Computed values

La6AgSb5 [C2/m], compare: mixture; DFT (LDA); calculated LDA band gap 0.00 eV
Ga8Ti7OsO28 [P1]; hybrid DFT (HSE06); calculated band-gap energy (incl. SOC) 2.62 eV; density 4.58 g/cc
Sr2HfSiO6 [Fm-3m, no. 225]; DFT (r2SCAN); electron effective mass for density of states calculations 1.84 m₀; hole density-of-states effective mass 5.15 m₀; smallest splitting between the lowest and next conduction bands near the conduction band minimum 0.00 eV; minimum directional electron effective mass 0.82 m₀; largest principal value of the conduction-band effective mass tensor 0.82 m₀; abs(E_c↑ − E_c↓) 0.00 eV
Ba6Ti3Te2O18 [Imm2, no. 44], ion: Cu, by: interstitial, directions: 1; a search for hops corrected in HSE06 (with a learned potential, which alone relaxed some or all structures); HSE06 migration barrier of interstitial Cu along the lowest-energy path 3.26 eV
PtRuSbTe3 [P21, no. 4], (010) surface; r²SCAN+rVV10; surface energy per unit area 0.80 J m⁻²
Bi2Zr6O15 [P-1, no. 2]; DFT (r2SCAN); enthalpy of formation -3.19 eV atom⁻¹
YRh3O6 [C2/m, no. 12], (10-1) surface; DFT (r2SCAN); valence band maximum below the vacuum level 4.40 eV
ZrNb3C4 [R-3m, no. 166]; DFT (r2SCAN); density 7.44 g/cc; energy relative to competing phases 9 meV atom⁻¹; cohesive energy E_c 7.67 eV atom⁻¹; density of states at the Fermi level 0.34 per eV per atom
TlAgMg24Cd6O32 [Cm, no. 8], (100) surface; DFT (r2SCAN); surface energy per unit area 1.20 J m⁻²
chromium tantalate (CrTaO4) [I41md, no. 109]; r²SCAN+U; enthalpy of formation -2.88 eV atom⁻¹
silicon (Si) [C2/m, no. 12]; hybrid DFT (HSE06); calculated E_gap 0.51 eV; vs experiment: Si (diamond structure, Fd-3m): band gap = 1.1 eV (0 K)
CrNbO4 [I41md]; r²SCAN+U; B_0 223 GPa; vs experiment: CrNbO4 (alloy, P42/mnm): bulk modulus = 180 GPa